Computed values

- MgScSe2 in P4/mmm: PET-OMat-S (machine-learned potential) average volume per atom 20.9 Å³/atom
- tetragonal NiRbSe2 in I-4m2: HSE06 average volume per atom 26.2 Å³/atom
- AlBN2 in P3m1, at 2 GPa: PBEsol average volume per atom 8.2 Å³/atom
- ZrW2Si2 in P4/mbm: HSE06 average volume per atom 15.5 Å³/atom
- trigonal Hg2Cd2SeTe3 in P3m1: PBEsol average volume per atom 32.9 Å³/atom
- hexagonal ZrHfSi in P6_3/mmc: r²SCAN average volume per atom 18.5 Å³/atom
- rhombohedral NbTiC in R3m: SOGGA average volume per atom 13.3 Å³/atom
- orthorhombic SnHgAg2S2Se2 in Fmm2, -1.2% isotropic strain within the (001) plane: rVV10 average volume per atom 27.4 Å³/atom
- Si7Ge9 in P3m1: HSE06 average volume per atom 21.6 Å³/atom
- LuAsO4 in I41/amd, at 6 GPa: optB88-vdW average volume per atom 12.4 Å³/atom; vs experiment: LuAsO4 (I41/amd) at ambient pressure: volume = 12.53 Å³/atom (diffraction)
- triclinic VTaSe5 in P-1: PET-MAD-S 1.6 (machine-learned potential) average volume per atom 22.1 Å³/atom
- cubic MgBe3Te4 in P-43m: SCAN+rVV10 average volume per atom 25.0 Å³/atom
- Pd2CuSn4 in R-3m, +0.8% biaxial strain in the (10-10) plane: PBEsol average volume per atom 20.6 Å³/atom
- tetragonal Pd2Pt2Co in I4mm: EAM (force field) average volume per atom 14.0 Å³/atom
- CdIn4As4Se in R3m: PBEsol average volume per atom 28.2 Å³/atom
- BaPdPO6 in P312: SevenNet-0 (machine-learned potential) average volume per atom 14.0 Å³/atom
- rhombohedral Si4GeSn3 in R3m, +2% isotropic strain within the (0001) plane: PBEsol average volume per atom 26.0 Å³/atom
- trigonal PtTiS4 in P-3m1: optB88-vdW average volume per atom 19.6 Å³/atom
- tetragonal Ag3Au4 in I4/mmm: PBEsol average volume per atom 16.8 Å³/atom
- θ-Al2Cu in I4/mcm: r²SCAN average volume per atom 14.4 Å³/atom; vs experiment: volume = 14.96 Å³/atom (diffraction)
- orthorhombic Cu2Pd2Pt2FeCr in C222: optPBE-vdW (remark: not the ground state) average volume per atom 14.2 Å³/atom
- AgInSn in I4mm: PBEsol average volume per atom 22.3 Å³/atom
- Cu2Al in P-3m1: HSE06 average volume per atom 12.7 Å³/atom
- rhombohedral TaNSe in R-3m: r2SCAN+D3(BJ) average volume per atom 16.5 Å³/atom